Formula  Space group  Case  Method  Remark  Result  experiment
L10 PtHg  -  -  PBE  -  volume 18 Å³ per atom  volume = 16.88 Å³/atom (diffraction)
(210) LiMgPtSb surface  F-43m, #216  -  r2SCAN+rVV10  -  surface energy 0.7 J/m²  -
(111) C15 LaIr2 surface  -  -  r2SCAN  -  surface energy 1.8 J/m²  -
Ba3MgS3Cl2  Pnma  (100) surface  r2SCAN+rVV10  -  ionization energy 5.6 eV  -
beta-SnWO4  -  -  HSE06  -  calculated band gap 4.7 eV  optical gap = 2.91 eV (β, powder, microcubes)
Si4O7Br2  C2, #5  -  r2SCAN  -  formation energy -2.6 eV per atom  -
(001) La2As surface  I4/mmm, #139  -  PBE  -  work function 2.4 eV  -
BiCoO3  Pnma, #62  no spin  r2SCAN+U  -  volume 11 Å³ per atom  -
PuFeC2  Amm2  -  r2SCAN  -  magnetic moment 0.9 μB per atom  -
ZrIr2  Fd-3m, #227  -  r2SCAN  -  density 15.69 g/cm³; energy above competing phases 117 meV/atom; cohesive energy 7.39 eV/atom; states at Fermi level 0.88 per eV per atom  -
Ni6GeSi2  P-62c, #190  carbon in an interstitial position  r2SCAN  -  binding energy of one added C atom -2.75 eV; volume that one added C atom takes up 10.9 Å³; change of the cell's net moment with one C atom added 0.00 μB  -
(100) LaScAg2 surface  Fm-3m, #225  -  PBE  -  surface energy 1.0 J/m²  -
LaCu2P2  I4/mmm  (103) surface  learned potential, on a structure that it relaxed and DFT didn't  -  adsorption energy of H by a learned potential, on a structure that it relaxed and DFT didn't -0.30 eV; adsorption energy of CH3 by a learned potential, on a structure that it relaxed and DFT didn't 0.34 eV; adsorption energy of H less that of CH3 by a learned potential, on a structure that it relaxed and DFT didn't -0.64 eV  -
Pr3Au6Sn5  Pmmn  -  r2SCAN  4f levels left out  calculated band gap 0.0 eV  -
(10-14) O3-NaCoO2 surface  -  no spin  r2SCAN  -  surface energy 1.1 J/m²  -
Cu3PS4  P-43m, #215  -  r2SCAN+rVV10  -  formation energy -0.3 eV per atom  -
Cd4SiTe6  Cc, #9  -  r2SCAN+rVV10  -  formation energy -0.4 eV per atom  -
(21-30) ScAlCO surface  P6_3mc, #186  -  r2SCAN  -  surface energy 2.0 J/m²  -
VFeP2  P6_3/mmc, #194  -  r2SCAN  the magnetic order is undecided  magnetic moment 0.0 μB per atom  -
EuGd2O4Cl  I-4m2, #119  -  r2SCAN  -  volume 18 Å³ per atom  -
LaCuPb  F-43m, #216  -  r2SCAN  -  volume 26 Å³ per atom  -
LaMg2Ge2  P4/mmm, #123  -  r2SCAN  -  magnetic moment 0.0 μB per atom  -
NaCaAs  P4/nmm, #129  -  r2SCAN  -  magnetic moment 0.0 μB per atom  -
Mg2Zr  P4/nmm, #129  -  r2SCAN  -  density 3.42 g/cm³; energy above competing phases 2 meV/atom; cohesive energy 3.05 eV/atom; states at Fermi level 0.45 per eV per atom  -
system of composition CH2(CN)2  -  -  r2SCAN-D4  -  lattice energy 80.0 kJ/mol; molar volume 52.8 cm³/mol; density 1.25 g/cm³  -
WSe2, doped with 10^19.5 cm⁻³ Nb, grown at 1000 °C with anion share 0.3 and 10^−3.5 bar of hydrogen, annealed at 425 °C  -  -  Ours   (r2SCAN)  in holes, at the solubility limit  log10 of the doping limit per cm³ 21.02  -
GaP grown at 750 °C (anion share 0.69) with Be at a doping level of 10^19.6 cm⁻³  -  -  Ours   (r2SCAN)  -  log10 of the holes per cm³ 19.60; log10 of the compensating charge per cm³ 15.13; supersaturation 0.0970 eV  -
YOBr  P4/nmm, #129  -  HSE06  -  calculated band gap 5.7 eV  -
LiErS2  R-3m, #166  -  r2SCAN  -  elongation of the equilibrium shape 1; flatness of the equilibrium shape 1.65; share of the equilibrium shape on its main form of face 62 %; mean surface energy of the equilibrium shape 0.51 J/m²; formation energy of a 5 nm particle -2.043 eV per atom; sphericity of the equilibrium shape 0.83  -
(10-1) MnFeP4 surface  P2/m, #10  -  RPBE  -  adsorption energy of H by RPBE -0.12 eV  -
SiC: 4H-SiC with 1 B, 2 C and 1 O added, and 1 Si removed, in charge state −1, structure a36c40  -  -  r2SCAN  -  energy from the start -2.56 eV  -
crystal of GaP with beryllium doping of 10^17.9 per cm³, thermally annealed at 375 °C following 850 °C growth at anion share 0.5 under hydrogen at 10^−1.5 bar  -  -  VASP (PBEsol with hybrid band edges)  -  log10 of the holes per cm³ 17.82; log10 of the compensating charge per cm³ 14.84; supersaturation -0.578 eV  -